DFT results

We ran DFT-HSE06 on cubic HfFe₄Pd (F-43m, No. 216) (shear strain of +4.5% between the [110] and [001] directions) and found that its calculated Eg is 0.00 eV. We ran r2SCAN+rVV10 on rhombohedral In₆NP₄As (R3, No. 146) (remark: doubtful: the gap is so narrow that the bands may be crossed or inverted) and found that its calculated Eg is 0.08 eV. We ran DFT-HSE06 on monoclinic GaAlS₂Se (Cm, No. 8) (-1.2% uniaxial deformation along [010]) and found that its calculated Eg is 3.01 eV. When unstrained MnGa4 (Im-3m) is measured, the band gap is 0 eV (a metal, no gap). When MnGa4 (Im-3m) (-1% biaxial strain in the (111) plane) is calculated with rVV10, the calculated Eg is 0.00 eV. We ran DFT-HSE06 on NiAs-type SnCu (+2.4% isotropic strain within the (10-10) plane) and found that its calculated Eg is 0.00 eV. We ran HSEsol on cubic CaIn₃ (Pm-3m, No. 221) and found that its calculated Eg is 0.00 eV. When tetragonal Mg₂AlSn (I4/mmm, No. 139) is calculated with DFT-HSE06, the calculated Eg is 0.00 eV. We ran rev-vdW-DF2 on monoclinic InGa₆P₄Sb₃ (Cm, No. 8) (at the lattice parameters of InGa₆As₄Sb₃) and found that its calculated Eg is 0.00 eV. We ran DFT-HSE06 on HfZr3C (Pm-3m) and found that its calculated Eg is 0.00 eV. When rhombohedral Al₅P₃Bi₂ (R3m, No. 160) (at the lattice parameters of Al₅P₃Sb₂) is calculated with DFT-r2SCAN, the calculated Eg is 0.00 eV. We ran PBEsol+U on CuGa2S3Br (Cm) and found that its calculated Eg is 1.25 eV. When rhombohedral LiZnSH (R-3m, No. 166) is calculated with MS0, the calculated Eg is 3.40 eV. We ran r2SCAN50 on rhombohedral ordered Mg₀.₈Zn₀.₂Se (R-3m, No. 166) and found that its calculated Eg is 4.35 eV. We ran DFT-HSE06 on Re5Ga (Cmmm) and found that its calculated Eg is 0.00 eV. We ran HSEsol on hexagonal Re₂MoS₄Se₂ (P-6m2, No. 187) and found that its calculated Eg is 0.00 eV. We ran HISS on orthorhombic SrRhNi (Imma, No. 74) and found that its calculated Eg is 0.00 eV. When tetragonal HfPd₅Zn (P4/mmm, No. 123) (at the lattice parameters of NbPd₅Zn) is calculated with DFT-HSE06, the calculated Eg is 0.00 eV. We ran B3PW91 on tetragonal ordered Hg₀.₆Zn₀.₄Te (I-4m2, No. 119) (-2.4% uniaxial deformation along [001]) (remark: doubtful: the k-mesh, or the interpolation on it, may be too coarse) and found that its calculated Eg is 0.86 eV. We ran DFT-HSE06 on trigonal SnSi₂Ge₃ (P3m1, No. 156) and found that its calculated Eg is 0.00 eV. When cubic PtPdNi₄ (F-43m, No. 216) is calculated with PBEsol+DMFT, the calculated Eg is 0.00 eV. When tetragonal Cu₄Sn (I4/m, No. 87) (+1.6% isotropic strain within the (001) plane) is calculated with AM05, the calculated Eg is 0.00 eV. When orthorhombic ordered Cs₀.₅Rb₀.₅Te (Pmc2₁, No. 26) (-1% isotropic strain within the (001) plane) is calculated with DD-r2SCANH, the calculated Eg is 2.30 eV. When unstrained Ga2O3 (C2/m) is measured, the band gap is 4.9 eV (direct). We ran DFT-HSE06 on rhombohedral gallium oxide (R3m, No. 160) (-0.5% isotropic strain within the (0001) plane) and found that its calculated Eg is 3.81 eV. Measurements on ZnSiAs2 (chalcopyrite, I-42d) at ambient pressure find a band gap of 1.7 eV (298 K). We ran DFT-r2SCAN on chalcopyrite zinc silicon arsenide (0.5 GPa) and found that its calculated Eg is 1.42 eV. We ran DFT-HSE06 on rhombohedral Ti₂Cu₃Ga (R-3m, No. 166) (at the lattice parameters of Sc₂Cu₃Ga) and found that its calculated Eg is 0.00 eV. When tetragonal SrRuCoAs₂ (I-4m2, No. 119) is calculated with BEEF-vdW, the calculated Eg is 0.00 eV. When tetragonal LaCoNiP₂ (I-4m2, No. 119) (biaxially strained by +2% in the (001) plane, cell otherwise fixed) is calculated with DFT-HSE06, the calculated Eg is 0.00 eV. We ran DFT-HSE06 on orthorhombic PdAg₅ (Cmmm, No. 65) (+0.8% isotropic strain within the (100) plane) and found that its calculated Eg is 0.00 eV. When orthorhombic VSi (Pnma, No. 62) (at the lattice parameters of TiSi) is calculated with DFT-HSE06, the calculated Eg is 0.00 eV. We ran DFT-HSE06 on CsCuC2 (P4/mmm) and found that its calculated Eg is 2.92 eV. Experimentally, InP (F-43m) has a band gap of 1.35 eV (sphalerite, at Γ). When zinc-blende InP (F-43m) is calculated with M08-SO, the calculated Eg is 2.67 eV. When trigonal Os₃As₂ (P-3m1, No. 164) is calculated with DFT-HSE06, the calculated Eg is 0.00 eV.